First-principles data

formula  space group  experiment  method  cell volume per atom [Å³ per atom]
ZnTiZr4  P4/mmm, no. 123  -  DFT (PBEsol)  19.8
HCoOCl  P63mc, no. 186  -  SevenNet-0 (machine-learned potential)  13.7
Cu4Pt5Mo  P4/mmm, no. 123  -  r²SCAN+D3(BJ)-ATM  13.7
Al2Fe3Si3  P-1, no. 2  volume = 12.54 Å³/atom (293 K, diffraction)  DFT (r2SCAN)  12.0
Mg2La3Ag  P4/mmm  -  DFT (PBEsol)  28.6
SnWMoSe6  Cm  -  rev-vdW-DF2  22.6
LuLiS2  I41/amd, no. 141  -  DFT (r2SCAN)  19.4
Sn2SiN4  Imma, no. 74  -  PET-OMAD-S+D3(BJ) (machine-learned potential)  11.3
OsMn4Si  P2/m, no. 10  -  DFT (r2SCAN)  13.3
Sr3AgIn  Cmcm  -  PET-MAD-S 1.6 (machine-learned potential)  36.7
NiCuCo10  Cm, no. 8  -  MACE-MPA-0 (machine-learned potential)  11.0
PdNiMg2O6  R3, no. 146  -  LDA+U  9.7
Ni2Ru2W  Fmm2, no. 42  -  hybrid DFT (HSE06)  12.7
Mo2Co3Si4  Imm2  -  DFT (PBEsol)  13.4
Ge2SbTe4  C2/m, no. 12  -  DFT (PBEsol)  29.5
In2Pd3As  Cmc21, no. 36  -  PET-OMat-S (machine-learned potential)  19.4
Ta2Tl3RbS2Br10  Pmm2, no. 25  -  DFT (PBEsol)  29.6
Mg2Hg2SeTe3  Pm  -  vdW-DF3-opt2  33.0
SnGeSe4  C2/c, no. 15  -  MACE-MPA-0+D3(BJ) (machine-learned potential)  23.6
CdZnSn2As4  I-4  -  DFT (PBEsol)  26.5
CdBeHg2Te4  I-42m  -  DFT (r2SCAN)  31.7
AlGaSc2O6  R-3, no. 148  -  hybrid DFT (HSE06)  10.2
InTl5Au6Ba2  Pm, no. 6  -  SevenNet-l3i5 (machine-learned potential)  27.8
Fr4SbAs5  Cm, no. 8  -  DFT (PBEsol)  42.0